DFT results

compound, space group, theory, cell volume per atom [Å3/atom], observed
thallium chloride, "Fm-3m, No. 225", DFT (PBEsol), 31.2, TlCl (Pm-3m): volume 29.68 Å³/atom (diffraction)